Within hybrid DFT (HSE06), Y2Ge2O7 (P21/c) is found to have a calculated band gap E_g of 5.89 eV.
Within hybrid DFT (HSE06), monoclinic SmCuS2 (P21/c, no. 14) (remark: 4f levels left out) is found to have a calculated band gap E_g of 2.09 eV.
RhZn6 (Cmmm) was studied in vdW-DF-cx, where its calculated band gap E_g equals 0.00 eV.
Within hybrid DFT (HSE06), rhombohedral Li8RhO6 (R-3, no. 148) is found to have a calculated band gap E_g of 1.75 eV.
monoclinic Sr(SCN)2 (C2/c, no. 15) was studied in r2SCAN+rVV10, where its calculated band gap E_g equals 4.20 eV.
clinohedrite (CaZnSiO4·H2O) was studied in hybrid DFT (HSE06), where its calculated band gap E_g equals 5.61 eV.
Ag2CdSnTe4 (I-4) was studied in hybrid DFT (HSE06), where its calculated band gap E_g equals 0.77 eV.
Within hybrid DFT (HSE06), orthorhombic CuMg2InSe4 (Pmn21, no. 31) is found to have a calculated band gap E_g of 1.89 eV.
Within hybrid DFT (HSE06), tetragonal Hg4BeS5 (I-4, no. 82) is found to have a calculated band gap E_g of 1.21 eV.
Cu3TaTe4 (P-43m) was studied in an optimally tuned hybrid with spin-orbit coupling, where its calculated band gap E_g equals 1.93 eV.
Experiment gives ZnTe (P63mc) a band gap of 2.3 eV (nanostructure, micro-photoluminescence of single nanowires at room temperature). Within hybrid DFT (HSE06), wurtzite ZnTe (P63mc) is found to have a calculated band gap E_g of 2.35 eV.
Within DFT (r2SCAN), rhombohedral Th5C (R-3m, no. 166) is found to have a calculated band gap E_g of 0.00 eV.